Simulation summary

CdZnSe2 [R3m], (11-20) surface, 12.6 Å film | r2SCAN | ionization energy: 5.99 eV
In₂BPSb₂ [P3m1, #156], (112̄0) face, 6.3 Å thick | PBE | average nearest-neighbor distance ⟨dNN⟩: 2.356 Å | vertical distance between the film's topmost and bottommost nuclei: 4.907 Å | shortest interatomic distance d_min: 1.712 Å
Bi₂O₂Se [I4/mmm, #139], (1 0 1) face, 11.2 Å thick | MACE-MPA-0 (machine-learned potential) | surface formation energy: 0.37 J m⁻²
TiO₂ [P3₁21, #152], (101̄1) face, 3.9 Å thick | PBE | surface formation energy: 0.53 J m⁻²; vs experiment: TiO2 (rutile, P42/mnm): mean surface energy 2.2 J/m² (anhydrous surface)
ZrGe₃O₈ [P2/m, #10] | PBE | ΔEf: -1.92 eV/atom
LiO₄I [I4₁/a, #88], free-standing 2D crystal, 2-layer slab | PBE+D3(BJ) | mh* (harmonic average over directions): 2.227 mₑ
alpha-quartz SiO₂ [P3₁21, #152] | PW91 (remark: doubtful: it includes the strain energy of another functional's geometry) | ΔEf: -2.82 eV/atom; vs experiment: formation enthalpy -3.146 eV/atom (298.15 K, CODATA key value)
B19 MoIr | PBEsol | density of states within about 0.2 eV of the Fermi energy: 0.678 states/eV per atom | average Fermi velocity: 5.416 10⁵ m/s